Simulation summary

ScInY₂O₆ (R3, no. 146), (101̄0) biaxial strain, ε = -3% by r2SCAN0 -> theoretical minimum direct band gap 6.780 eV
Si₂GeSn (P4̄m2, no. 115), [001] axis strained uniaxially by -3% by HSE06@PBE -> theoretical minimum direct band gap 0.551 eV
Mo₂SSeTe₂ (P3m1, no. 156) by DFT-LDA -> theoretical minimum direct band gap 1.105 eV
ZrSnS2Se2 (P3m1) by B3LYP -> theoretical minimum direct band gap 2.438 eV
InGaN₂ (P4̄m2, no. 115), [110]–[001] shear strain: +5.4% by GW (G₀W₀@PBE) -> theoretical minimum direct band gap 0.804 eV [experimental value: In0.5Ga0.5N (alloy, wurtzite, P63mc): band gap = 1.75 eV (film, 295 K, optical absorption)]
Ag₆GaAlF₁₂ (R3̄m, no. 166) by HSE06@PBE -> theoretical minimum direct band gap 2.519 eV
PbGe₂SiO₈ (Pmmm, no. 47), constrained to the SnGe₂SiO₈ lattice by HSE06 hybrid DFT -> theoretical minimum direct band gap 2.295 eV
Al5GaN6 (P4/mmm) by MS2 -> theoretical minimum direct band gap 3.603 eV
2H-copper scandium oxide by GW (G₀W₀@PBEsol) -> theoretical minimum direct band gap 3.483 eV [experimental value: CuScO2 (3-layer polytype, R-3m): optical gap = 3.88 eV (powder, UV-vis absorption spectra)]
B2Al3P2As3 (Imm2) by HSE06 hybrid DFT -> theoretical minimum direct band gap 1.117 eV
BaSrZr₂O₆ (P4/mmm, no. 123), (001) in-plane biaxial strain of +1.5%, no out-of-plane cell relaxation by PBE0@PBE -> theoretical minimum direct band gap 6.012 eV
Li4SrSe2Br2 (P4/mmm), +1.5% uniaxial strain along [110], other dimensions held by HSE06@PBE -> theoretical minimum direct band gap 3.640 eV